rhombohedral Sb2Se2Te (R3m) / rev-vdW-DF2 / volume per atom: 28.9 Å³ per atom; vs lab value: volume 28.79 Å³/atom (diffraction)
monoclinic SrZrSi2O7 (C2), +2% (001) biaxial strain / r²SCAN / volume per atom: 13.2 Å³ per atom; vs lab value: unstrained SrZrSi2O7 (P21/c): volume 13.28 Å³/atom (295 K, diffraction)
cubic MgLu3C (Pm-3m) / r²SCAN / volume per atom: 22.6 Å³ per atom
BaMgCO3F2 (P63/m) / r²SCAN / volume per atom: 12.5 Å³ per atom
trigonal Li2RhO2F (P-3m1) / PET-OMat-S (machine-learned potential) / volume per atom: 9.4 Å³ per atom
hexagonal VNiSi (P6_3/mmc) / PET-OMat-S (machine-learned potential) / volume per atom: 12.0 Å³ per atom
rhombohedral ordered Cd0.4Zn0.6S0.4Se0.6 (R3m) / Stillinger-Weber (force field) / volume per atom: 23.5 Å³ per atom
rhombohedral NaFeS3 (R-3), -1% (0001) biaxial strain / PBEsol / volume per atom: 18.4 Å³ per atom
rhombohedral CaBi2HfO6 (R3), -1.2% (0001) biaxial strain / MACE-MPA-0 (machine-learned potential) / volume per atom: 15.2 Å³ per atom
monoclinic ordered AgScS1.5Se0.5 (C2), -1% (001) biaxial strain / PBEsol / volume per atom: 23.9 Å³ per atom
rhombohedral Cu6As2O6SeS (R3) / r²SCAN / volume per atom: 17.6 Å³ per atom
rhombohedral PbZnS2 (R-3m) / HSE06 / volume per atom: 21.1 Å³ per atom
LuZrTi2P2 (I4mm), +0.75% biaxial strain in the (001) plane / r2SCAN+D3(BJ) / volume per atom: 16.9 Å³ per atom
rhombohedral BiAlSe3 (R3m) / r2SCAN+D3(BJ) / volume per atom: 24.8 Å³ per atom
monoclinic Nb6C5 / r²SCAN / volume per atom: 12.2 Å³ per atom; vs lab value: volume 12.00 Å³/atom (diffraction)
tetragonal RbAuC2 (P4_2/mmc) / r²SCAN / volume per atom: 26.7 Å³ per atom
orthorhombic BaPbHf2O6 (Imm2) / r²SCAN / volume per atom: 14.5 Å³ per atom
tetragonal Al2GeS (I-42d), -1% (110) biaxial strain / PBEsol / volume per atom: 21.5 Å³ per atom
tetragonal RbK4AgO2Te (P4/mmm) / HSE06 / volume per atom: 31.2 Å³ per atom
Y3Au3Ag3Al2Ga (Imm2), +3.6% uniaxial strain along [001] / r²SCAN / volume per atom: 19.7 Å³ per atom
TiTe (P-6m2) / AM05 / volume per atom: 20.8 Å³ per atom; vs lab value: TiTe (P63/mmc): volume 20.34 Å³/atom (diffraction)
TiCu2Pd (P4/mmm) / HISS / volume per atom: 14.4 Å³ per atom
MoPd5 (Cmmm) / HSE06 / volume per atom: 14.8 Å³ per atom
rhombohedral BePbSSe (R3m) / r²SCAN / volume per atom: 26.0 Å³ per atom